Computed values

LaIr2Si2 (space group I4/mmm), (100) surface, 8.3 Å film / r2SCAN meta-GGA / vacuum work function: 4.1 eV
CsCl-type MnRh(110) slab, 12.7 Å film / DFT (PBE) (remark: doubtful: it includes the strain energy of another functional's geometry) / surface energy per unit area: 1.9 J/m^2
GeC3Si6 (space group Cm), neutral Si vacancy (site 5 of 6), 30-atom cell / GFN1-xTB (tight binding) / density of electronic states g(E) within roughly 0.4 eV on either side of the Fermi level: 0.215 states/eV per atom
Ga3PAs2 (space group P3m1), neutral As vacancy (site 2 of 2), under +0.5% of biaxial strain in the (0001) plane ({111} on the underlying cubic axes), 24-atom cell / DFT (PBE) (remark: doubtful) / total spin moment per cell: 0.333 Bohr magnetons / maximum local spin moment: 0.039 Bohr magnetons
ordered YTa0.5Nb0.5O4 (space group C2), N dopant on an O site (site 1 of 4), 1 in 16 / HSE06@PBE / theoretical width of the largest electronic gap close to E_F: 2.929 eV / theoretical energy gap between occupied and unoccupied states: 2.023 eV / total spin moment per cell: 1 Bohr magnetons / maximum local spin moment: 0.246 Bohr magnetons
LaSH (space group P4/nmm) / DFT (PBE) / lowest Γ-point phonon frequency excluding acoustic modes (imaginary reported as negative): 93.23 cm^-1
Pb3SeTe2(10-10) slab (space group P-3m1), 15.8 Å film / DFT (PBE) / EA: 4.0 eV
TiCrSe2 (space group P-3m1), (10-10) surface, 12.7 Å film / MACE-MPA-0 (machine-learned potential) / surface energy per unit area: 0.5 J/m^2
Ba2YTaO6(110) slab (space group Fm-3m), 6.0 Å film / PET-OMat-S (machine-learned potential) / surface energy per unit area: 1.2 J/m^2
CuPt-ordered GaP0.5As0.5(11-20) slab, 7.8 Å film / PBE0@PBE / theoretical E_g (direct): 2.978 eV [expt.: GaP0.5As0.5 (alloy, F-43m): smallest direct gap 2.04 eV (polycrystal, 1e+17 carriers per cm³, 300 K, electroreflectance)]
PdNi2 (space group I4/mmm) / r2SCAN meta-GGA / density of electronic states g(E) within roughly 0.4 eV on either side of the Fermi level: 1.159 states/eV per atom / spin polarization near E_F: -71.87 % / maximum local spin moment: 0.820 Bohr magnetons
B1 ZrC, W dopant on a Zr site, 1 in 16 / PET-OMat-S (machine-learned potential) / substitution energy E_sub: 1.6 eV
Cu2SnBi(11-20) slab (space group P-6m2), 6.4 Å film / optB88-vdW (remark: doubtful) / density of electronic states g(E) within roughly 0.2 eV on either side of the Fermi level: 0.521 states/eV per atom
ordered Na0.5Li0.5TaO3 (space group R3) / DFT (PBE) / hole effective mass (harmonic mean over directions): 2.683 mₑ
Ti2HfCN2 (space group P3m1) / MACE-MPA-0 (machine-learned potential) / ΔE_f: -1.5 eV atom⁻¹
C (space group R-3m), nanosheet, 2 layers / r2SCAN meta-GGA (remark: doubtful) / vacuum work function: 4.3 eV [expt.: C (monolayer graphene, P63/mmc): work function 4.62 eV (monolayer, photoemission low kinetic energy cutoff)]
TiGe2O6(001) slab (space group C2), 5.8 Å film / RPBE / EA: 4.6 eV
LiAg(10-10) slab (space group P6_3/mmc), 10.2 Å film / DFT (PBE) / vacuum work function: 3.4 eV
NbMoN2 (space group Pmm2), C dopant on a N site (next to 2 Mo and 4 Nb), 6.25% C / DFT (PBE) / density of electronic states g(E) within roughly 0.4 eV on either side of the Fermi level: 0.373 states/eV per atom
PtPdSe2S2 (space group Pc) / rev-vdW-DF2 / theoretical energy band gap: 0.2 eV
Al3PAsSb (space group P3m1), Se substituting for P, 1 in 4 / DFT (PBEsol) (remark: doubtful) / total spin moment per cell: 0.331 Bohr magnetons / maximum local spin moment: 0.012 Bohr magnetons
YScN2(110) slab (space group P4/mmm), 21.3 Å film / BLYP (remark: doubtful: it includes the strain energy of another functional's geometry) / surface energy per unit area: 0.7 J/m^2
Ge7C (space group P3m1), neutral Ge vacancy (site 3 of 7), 32-atom cell / GFN1-xTB (tight binding) / density of electronic states g(E) within roughly 0.4 eV on either side of the Fermi level: 0.275 states/eV per atom
ordered Ga0.8Al0.2P(010) slab (space group Imm2), 9.7 Å film / SCAN / EA: 4.5 eV
rock-salt TiC (space group Fm-3m) / r2SCAN meta-GGA / atomic volume: 10 Å3/atom [expt.: volume 10.13 Å³/atom (diffraction)]
In5AlN6 (space group Cm), Hg dopant on an In site (site 4 of 5), 1 in 15 / revTPSS (remark: doubtful: it includes the strain energy of another functional's geometry) / substitution energy E_sub: 3.3 eV
HfTa2C3 (space group P-3m1), B dopant on a C site (next to 3 Hf and 3 Ta), 1 in 12 / DFT (PBEsol) / density of electronic states g(E) within roughly 0.4 eV on either side of the Fermi level: 0.274 states/eV per atom
FeCoB2 (space group Pmn2_1), neutral Co-on-B antisite (site 2 of 2), 32-atom cell / DFT (PBE) / maximum atomic displacement in the host lattice: 0.159 angstrom
orthorhombic TiNiSi (space group Pnma), Sn substituting for Si, 1 in 8 / DFT (PBEsol) / substitution energy E_sub: 2.0 eV
Cs2O (space group R-3m), neutral O vacancy, 36-atom cell / DFT (PBE) / average outward displacement of the defect's nearest neighbors: 0.265 angstrom / maximum atomic displacement in the host lattice: 0.304 angstrom
TaGe2 (space group P6222), (0001) surface, 9.1 Å film / r2SCAN meta-GGA / density of electronic states g(E) within roughly 0.2 eV on either side of the Fermi level: 0.754 states/eV per atom
ordered Si0.75Ge0.25 (space group P-4m2) / PET-OMat-S (machine-learned potential) / θ_D from the mean sound velocity: 513.6 K